Computed values

[PBEsol] AuB2CoEr (space group I-4m2), keeping the ErCoCuB2 lattice: density of states within about 0.2 eV of the Fermi level = 1.579 states/eV per atom, spin polarisation near the Fermi level = -65.33 %, largest spin moment on one atom = 2.630 μB
[r2SCAN+D3(BJ)] As2B4InN3 (space group Cm): volume = 13.9 Å³/atom
[LDA] Bi4S3Te3 (space group C2/m) (remark: doubtful: it includes the strain energy of another functional's geometry): formation energy = -0.27 eV/atom
[r2SCAN] ScInN2 (space group R-3m): lowest optical phonon at the zone centre (negative if imaginary) = 137.5 cm⁻¹
[PBEsol] B2 RuZr: lattice constant a = 3.232 Å, density = 9.456 g/cm³, mean distance to the nearest neighbour = 2.799 Å; vs observed: a = 3.25 Å (CsCl type)
[r2SCAN] B2SiV5 T2 phase, +2% uniaxial deformation along [110]: lattice constant a = 5.804 Å, lattice constant c = 10.66 Å, density = 5.631 g/cm³, mean distance to the nearest neighbour = 2.184 Å, shortest distance from V to its first shell of neighbours = 2.230 Å, longest distance from V to its first shell of neighbours = 2.666 Å; vs observed: unstrained B2SiV5 (I4/mcm): a = 5.81, c = 10.79 Å (diffraction)
[PET-OMat-S (machine-learned potential)] S2Se2Sn5Te (space group R-3m): elastic constant C44 = 38.79 GPa
[r2SCAN] S4Se2W3, two-dimensional structure (remark: doubtful): electron affinity = 4.07 eV
[LDA] PbGeO2 (space group Cmc21) (remark: doubtful: it includes the strain energy of another functional's geometry): formation energy = -1.24 eV/atom
[PBE] As4Si3 (space group P63/m): volume = 25.6 Å³/atom
[PBEsol] FeNi2Pt (space group R-3m), -1% uniaxial deformation along [0001]: mean transverse strain = 0.275 %
[r2SCAN] delta′-NbN (space group P63/mmc): density of states within about 0.2 eV of the Fermi level = 0.178 states/eV per atom, mean Fermi velocity = 4.534 10⁵ m/s, energy relative to the rocksalt structure = -200.9 meV/atom
[PBEsol+SOC] MoSSeTaTe2 (space group P3m1): density of states within about 0.2 eV of the Fermi level = 0.514 states/eV per atom
[PET-MAD-S 1.6 (machine-learned potential)] C2NbSi (space group P3m1): elastic constant C44 = 74.53 GPa, Poisson's ratio (Hill average) = 0.278, longitudinal speed of sound in a polycrystal = 8.275 km/s, transverse speed of sound in a polycrystal = 4.586 km/s, elastic Debye temperature = 659.4 K
[PBE+D3] alpha-PbO2-type germanium dioxide: mean electron effective mass = 0.18 m_e
[PBEsol] CuIn2SnO6 (space group P-6m2): net magnetic moment = 0.10 μB/atom